{"formula": "rock-salt BaO", "lab value": "BaO (phase not stated): electron mass = 0.86 m_e (500 to 700 K, polaron, Hall mobility)", "xc": "sX-LDA", "electron effective mass m* [m_e]": 0.48}
{"formula": "Fe4Ga3Zn", "sg": "R-3m", "xc": "DFT (r2SCAN)", "net magnetic moment μ [Bohr magnetons per atom]": 1.25}
{"formula": "AlFe2Zn", "sg": "I4/mmm", "case": "nonmagnetic calculation", "xc": "HSE12", "computed bandgap energy [eV]": 0.00}
{"formula": "vacancy-ordered double perovskite Cs2I6Te", "lab value": "optical gap = 1.59 eV (approximate, UV-visible diffuse reflectance)", "xc": "GLLB-SC", "computed bandgap energy [eV]": 2.59}
{"formula": "LiNi2Al", "sg": "P4/mmm", "xc": "r2SCAN+rVV10", "electronic DOS in a window of about ±0.2 eV centered on the Fermi energy [states/eV per atom]": 0.391, "mean magnitude of the group velocity on the Fermi surface [10⁵ m/s]": 4.833}
{"formula": "8H-CSi", "sg": "P63mc", "case": "-2.4% biaxial strain parallel to (11-20)", "lab value": "unstrained CSi (8-layer polytype, P63mc): volume = 10.34 Å³/atom (diffraction)", "xc": "DFT (r2SCAN)", "volume per atom [Å^3/atom]": 9.9}
{"formula": "F6HgMgNa2", "sg": "R3", "case": "R3 ordered phase, 46% dissimilar pairs", "xc": "DFT (r2SCAN)", "computed bandgap energy [eV]": 3.00}
{"formula": "Ba4BiBrTe2", "sg": "I4/mmm", "xc": "DFT (LDA)", "computed min. direct gap [eV]": 0.515}
{"formula": "CdNa4Sn2Zn", "sg": "C2/m", "xc": "DFT (PBEsol)", "volume per atom [Å^3/atom]": 26.6}
{"formula": "Ni2Si", "sg": "Pnma", "case": "-2.25% biaxial strain parallel to (100)", "lab value": "unstrained Ni2Si (Pnma): volume = 10.92 Å³/atom (diffraction)", "xc": "PET-MAD-S 1.6 (machine-learned potential)", "volume per atom [Å^3/atom]": 10.4}
{"formula": "NbPt2Se4Te2", "sg": "Cm", "xc": "rev-vdW-DF2", "calculated density [g cm⁻³]": 8.371, "mean distance to the closest neighbouring atom [Å]": 2.566, "lattice constant a [Å]": 19.21, "b [Å]": 3.718, "c [Å]": 5.858, "β angle of the conventional unit cell [°]": 91.56}
{"formula": "AgMgPd2", "sg": "P4/mmm", "xc": "DFT (PBEsol)", "lowest zone-center optical phonon frequency (negative if imaginary) [1/cm]": 113.5}
{"formula": "CoSi2Ti2", "sg": "P4/mbm", "xc": "optB88-vdW", "electronic DOS in a window of about ±0.2 eV centered on the Fermi energy [states/eV per atom]": 0.531}
{"formula": "AuCaO2", "sg": "Cmmm", "xc": "hybrid DFT (HSE06)", "remark": "doubtful", "computed bandgap energy [eV]": 0.35}
{"formula": "AgGaOS", "sg": "Pc", "case": "P1 ordered phase, 50% dissimilar pairs", "xc": "B1WC", "remark": "doubtful", "extinction coefficient at 589 nm": 0.137}
{"formula": "Al4Ni3Ru", "sg": "P4/mmm", "xc": "r2SCAN+SOC", "electronic DOS in a window of about ±0.2 eV centered on the Fermi energy [states/eV per atom]": 0.344}
{"formula": "tetragonal O3SnSr", "sg": "I4/mcm", "case": "+3% biaxial strain parallel to (001)", "lab value": "unstrained O3SnSr (orthorhombic, Pnma): density = 6.56 g/cm³ (powder, X-ray density)", "xc": "hybrid DFT (HSE06)", "lattice constant a [Å]": 5.846, "c [Å]": 8.066, "calculated density [g cm⁻³]": 6.128, "mean distance to the closest neighbouring atom [Å]": 2.174, "distance from oxygen to the closest atom in its first coordination shell [Å]": 2.017, "distance from O to its farthest first-shell neighbor [Å]": 2.099}
{"formula": "LiO6Pb2Ti", "sg": "R3", "case": "+3% uniaxial deformation along [1-100]", "xc": "LAK", "computed bandgap energy [eV]": 0.00}
{"formula": "Se4Ti3", "sg": "C2/m", "xc": "DFT (PBEsol)", "remark": "doubtful", "largest single-site spin moment (m_max) [Bohr magnetons]": 0.139}
{"formula": "GaInNb2Pd4", "sg": "Pmmm", "case": "[001], [100] shear strain component = +4.5%", "xc": "SevenNet-l3i5 (machine-learned potential)", "energy difference ΔE with respect to the unstrained lattice [meV per atom]": 4.070, "shear stress [GPa]": 1.732}
{"formula": "TiZnPt10P2", "sg": "I4/mmm", "xc": "DFT (r2SCAN)", "ΔHf [eV per atom]": -0.63}
{"formula": "Cd3Pb2S4Se", "sg": "R3m", "xc": "DFT (r2SCAN)", "electron effective mass m* [m_e]": 0.70}
{"formula": "AuV8", "sg": "I4/mmm", "xc": "SCAN+rVV10", "computed bandgap energy [eV]": 0.00}
{"formula": "NaSc2BiO6", "sg": "R3", "xc": "SevenNet-0 (machine-learned potential)", "remark": "without LO-TO splitting", "ω_max(Γ) [1/cm]": 608}
{"formula": "CO2-III", "sg": "Cmce", "lab value": "CO2 (Pa-3): volume = 14.82 Å³/atom (150 K, diffraction)", "xc": "r2SCAN+D3(BJ)", "remark": "doubtful: two programs disagree under rVV10", "volume per atom [Å^3/atom]": 13.9}
{"formula": "C5H10N2O7P2", "sg": "P-1", "case": "4 GPa", "lab value": "C5H10N2O7P2 (P-1) at ambient pressure: volume = 9.14 Å³/atom (298 K, diffraction)", "xc": "r2SCAN+D4", "volume per atom [Å^3/atom]": 7.9}
{"formula": "AuFePt6", "sg": "P4/mmm", "xc": "EAM (force field)", "lowest zone-center optical phonon frequency (negative if imaginary) [1/cm]": 71.68}
{"formula": "MnZnZr2", "sg": "P4/mmm", "xc": "DFT (r2SCAN)", "ΔHf [eV per atom]": -0.06}
{"formula": "Sc2Co9Ga", "sg": "P4/mmm", "xc": "BEEF-vdW", "ΔHf [eV per atom]": -0.08}
{"formula": "Au3CuSc4", "sg": "P4/mmm", "xc": "MACE-MPA-0 (machine-learned potential)", "volume per atom [Å^3/atom]": 19.2}
{"formula": "NiRhScSn", "sg": "I-4m2", "case": "at the lattice parameters of ScRhPtSn", "xc": "LDA (VWN)", "remark": "doubtful: the average over energy may be far from the value at the Fermi level itself, and can even change the other way", "electronic DOS in a window of about ±0.2 eV centered on the Fermi energy [states/eV per atom]": 0.764}
{"formula": "SeSn3Te2", "sg": "P-3m1", "case": "+1% uniaxial deformation along [0001]", "xc": "DFT (PBEsol)", "energy difference ΔE with respect to the unstrained lattice [meV per atom]": 0.420, "uniaxial stress (tension positive) [GPa]": 0.468}